DFT results

Compound, Space group, Case, Method, Remark, Result, experiment
W5MoN6, Imm2, -, r2SCAN meta-GGA, -, cell parameter a 2.854 Å; unit cell dimension b 17.42 Å; unit-cell edge length c 5.008 Å; ρ 14.66 g cm⁻³; average nearest-neighbor distance 2.150 Å; shortest Mo–neighbor distance in the first coordination shell 2.203 Å, -
alpha-gallium oxide, -, -1% uniaxial strain parallel to [0001], DFT-LDA, -, harmonic average of the effective mass of holes over crystal directions 1.401 m₀; ΔE vs. the undeformed cell 0.865 meV/atom; uniaxial stress (tension positive) -2.913 GPa, -
monoclinic Ga5P2AsSb2, "Cm, No. 8", -, DFT (PBEsol), -, cell parameter a 13.46 Å; unit cell dimension b 4.070 Å; unit-cell edge length c 9.943 Å; ρ 5.109 g cm⁻³; average nearest-neighbor distance 2.431 Å; β (conventional cell) 119.5 °, -
orthorhombic YSc2AlN4 (yttrium scandium aluminum nitride), "Cccm, No. 66", -, DFT-LDA, doubtful: it includes the strain energy of another functional's geometry, ΔE relative to the I4/mmm configuration 23.30 meV/atom, -
orthorhombic In3AsSb2, "Imm2, No. 44", at 2 gigapascals, DFT (PBEsol), without LO-TO splitting, highest phonon wavenumber at q = 0 (without LO–TO splitting) 221 cm^-1, -
TiPd2Ag, Fm-3m, -, DFT (PBE), doubtful: it includes the strain energy of another functional's geometry, E_form -0.3 eV/atom, -
stannite Cu2HgSiTe4, "I-42m, No. 121", -, r2SCAN meta-GGA, -, E_form -0.2 eV/atom, -
SiO2, P6322, at 8 GPa, PBEsol+D3(BJ), -, volume 13 Å3/atom, SiO2 (P3121) at ambient pressure: volume 12.58 Å³/atom (diffraction)
hexagonal In2PBr, "P-6m2, No. 187", at the lattice parameters of In2PCl, DFT-LDA, -, calculated band gap 0.5 eV, -
trigonal Na4PtPdC4 (sodium platinum palladium carbide), "P-3m1, No. 164", -, DFT (PBEsol), -, average electron effective mass 0.17 m₀, -
orthorhombic WGeSi, "Cmcm, No. 63", -, SCAN, -, volume 14 Å3/atom, -
CdZnBr4 (cadmium zinc bromide), -, sheet, MS2, -, electron affinity 3.3 eV, -